First-principles data

CdHgZnS3 in Imm2 was studied in r²SCAN, where its cell volume per atom equals 23.5 Å3/atom.

Within HSE, cubic Nb6PtAl in Pm-3 is found to have a cell volume per atom of 17.1 Å3/atom.

Experimentally, Sr3PbO (Pm-3m) has a volume of 27.32 Å³/atom (diffraction). antiperovskite Sr3PbO in Pm-3m was studied in LDA, where its cell volume per atom equals 25.7 Å3/atom.

Experimentally, AuZn (Pm-3m) has a volume of 15.58 Å³/atom (diffraction). Within r²SCAN, tetragonal AuZn in I4_1/amd is found to have a cell volume per atom of 15.6 Å3/atom.

Within r²SCAN, monoclinic Ba2Mg4Se5S in C2 is found to have a cell volume per atom of 25.9 Å3/atom.

Within r²SCAN, Pb2Ti3O8 in C2/m (+1.5% biaxial strain in the (010) plane) is found to have a cell volume per atom of 14.2 Å3/atom.

Within r²SCAN, orthorhombic Ti2Co2Al in Immm is found to have a cell volume per atom of 13.6 Å3/atom.

Within optPBE-vdW, Sr2CN2F2 in P-3m1 is found to have a cell volume per atom of 17.3 Å3/atom.

Within HSE06+D3(BJ), orthorhombic scandium oxychloride in Pmmn is found to have a cell volume per atom of 18.0 Å3/atom.

monoclinic VWS2Se2 in Cm was studied in rVV10, where its cell volume per atom equals 19.5 Å3/atom.

Experiment gives unstrained CaTiF6 (R-3m) a volume of 16.99 Å³/atom (diffraction). Within LDA, cubic calcium hexafluorotitanate in Fm-3m (-1% [110] uniaxial strain) is found to have a cell volume per atom of 16.7 Å3/atom.

monoclinic Rb4HClBr2 in P2/m (-1% [001] uniaxial strain) was studied in r²SCAN, where its cell volume per atom equals 36.9 Å3/atom.

Within HSE, orthorhombic Sc3Mo in Immm is found to have a cell volume per atom of 21.0 Å3/atom.

As measured, BiSCl (Pnma) has a volume of 25.79 Å³/atom (diffraction). Within LDA, trigonal bismuth sulfochloride in P3m1 is found to have a cell volume per atom of 26.0 Å3/atom.

Within r²SCAN, Ag3PSe4 in Pmn21 is found to have a cell volume per atom of 24.4 Å3/atom.

Within vdW-DF-cx, Mg3Au2Cu in Cmmm is found to have a cell volume per atom of 17.1 Å3/atom.

Within HSE12+SOC, Ti2TaCu3 in P2/m is found to have a cell volume per atom of 14.5 Å3/atom.

Within HSE12s, triclinic CuNb2S5O in P1 (+3% [010] uniaxial strain) is found to have a cell volume per atom of 21.8 Å3/atom.

In the lab, H3BOF4 (P-1) at ambient pressure shows a volume of 9.84 Å³/atom (diffraction). triclinic H3BOF4 in P-1 (at a pressure of 1.5 GPa) was studied in PET-OMAD-S+D3(BJ) (machine-learned potential), where its cell volume per atom equals 8.5 Å3/atom.

Within SCAN, hexagonal Nb4SnC2P in P-6m2 is found to have a cell volume per atom of 14.9 Å3/atom.

rhombohedral PtRh in R-3m was studied in r²SCAN, where its cell volume per atom equals 14.6 Å3/atom.

monoclinic Ba2SrMg2Bi4 in C2/m was studied in GGA-PBEsol, where its cell volume per atom equals 34.4 Å3/atom.

orthorhombic ordered Sn0.5Si0.5O2 in Cmmm (-1.5% isotropic strain within the (001) plane) was studied in LDA, where its cell volume per atom equals 9.7 Å3/atom.

Experiment gives SnCu (P63/mmc) a volume of 19.33 Å³/atom (diffraction). Within LDA, NiAs-type SnCu in P6_3/mmc is found to have a cell volume per atom of 17.8 Å3/atom.

tetragonal NbZnPt2 in P4/mmm was studied in r²SCAN, where its cell volume per atom equals 15.5 Å3/atom.

tetragonal PrTeF in P4/nmm was studied in SevenNet-l3i5 (machine-learned potential), where its cell volume per atom equals 23.1 Å3/atom.

Within HSE, cubic Cu5Ag in F-43m is found to have a cell volume per atom of 13.4 Å3/atom.

Within rVV10, Sn2Ge2STeSe2 in Pm is found to have a cell volume per atom of 27.6 Å3/atom.

Within BLYP, Si3CGe2 in I-4m2 (-2.4% uniaxial strain along [110]) is found to have a cell volume per atom of 18.2 Å3/atom.

MgCd2Zn4O7 in Cm (-1% biaxial strain in the (001) plane) was studied in GGA-PBEsol, where its cell volume per atom equals 10.5 Å3/atom.

Measurements on ZnSe (F-43m) find a volume of 22.55 Å³/atom (diffraction). hexagonal zinc selenide in P6_3mc was studied in r²SCAN, where its cell volume per atom equals 22.7 Å3/atom.

orthorhombic WRuPtNi in Pmmm was studied in PET-OMat-S (machine-learned potential), where its cell volume per atom equals 14.0 Å3/atom.